DFT results

compound, symmetry, system, method, remark, theoretical energy band gap [eV], measured
In3GaAs4, Amm2, -, HSE06, -, 0.52, "In0.75Ga0.25As (alloy, F-43m): band gap 0.57 eV (12 K, band-to-band photoluminescence peak)"
Al2 Ni1 Sr1, #166, "(112̄0) face, 12.5 Å film", OFR2, -, 0.00, -
H1 S2 Ta1, #160, "2D form, 2 layers", r²SCAN+D3(BJ), -, 2.44, -
C1 In2 N1 V4, #164, -, HSE06, -, 0.00, -
Ir1 Ru1, #187, "(112̄0) face, 4.1 Å film", HSE06, -, 0.00, -
Ba1 Se4 Ti1 Zn1, #125, -, PBEsol, -, 1.65, -
Ta8 Ti1, #139, "(100) face, 14.7 Å film", r2SCAN, -, 0.00, -
Fr1 Li1 Te1, #129, -, TASK, -, 4.14, -
Ca1 Ni2 P4, #70, "(010) face, 4.6 Å film", HSE06, -, 0.00, -
Bi2 Ca2 Cd1, #36, "(100) face, 9.5 Å film", HSE06, -, 0.54, -
HfTiZr2Se2Te6, P1, -, optPBE-vdW, -, 0.00, -
ordered InAs₀.₂₅P₀.₂₅Sb₀.₅, #82, -, CAM-B3LYP, -, 2.56, -
Al4 La1 Nb2, #139, -, HSE06, -, 0.00, -
Sc4PtCu2Ga, R-3m, "(10-10) surface, 6.6 Å film", PBEsol, -, 0.00, -
As1 Cu1 F5, #15, "2D form, 2 layers", HSE06+D3, not the ground state, 3.72, -
Mg2Pt5AsP, P4mm, -, HSE06, -, 0.00, -
Br2 Yb1, #58, "(010) face, 10.2 Å film", r2SCAN, 4f levels left out, 5.13, -
Ti2Ge, -, "(10-10) film, about 12 Å thick, with W for the outermost Ti", HISS+SOC, -, 0.00, -
Mo3 Ta2 V1, #123, "(101) face, 9.0 Å film", HSEsol, -, 0.00, -
ordered Ta₀.₂₅Nb₀.₇₅Ru, #123, -, r2SCAN, -, 0.00, -
Al1 B1 In1 P3, #31, -, HSE06, -, 1.15, -
C1 O1 Ti2, #141, "(110) face, 9.0 Å film", vdW-DF2, -, 0.00, -
Ge1 O2, #62, "(100) face, 7.2 Å film", PBEsol+D3, -, 2.17, "bulk Ge1 O2 (rutile, P42/mnm): band gap 4.68 eV (10 K, optical absorption)"
Ag1 Ba5, #123, "(110) face, 5.9 Å film", HSE06, -, 0.00, -
Co3 Ti1, -, "film, in (0001) orientation,, about 8 Å thick, with Mn for the outermost Ti", PBEsol, -, 0.00, -
Se3 Sn2 Sr1, #26, "(110) face, 11.3 Å film", HISS, -, 1.41, -
Fe3 Ga3 Hf1 Ir1 Rh2 Ti2, #8, -, HSE06, -, 0.92, -
Au1 Sb5 Sn4, #69, -, HSE06, -, 0.00, -
CaBSi, P-6m2, -, HISS, -, 0.00, -
Nb1 Ti8, #139, -, vdW-DF3-opt1, -, 0.00, -
ordered Hf₂Sn₀.₅Ge₀.₅, #124, -, LDA, -, 0.00, -
Ge2 Ru2 Sr1, #139, "(101) face, 7.9 Å film", OFR2, -, 0.00, -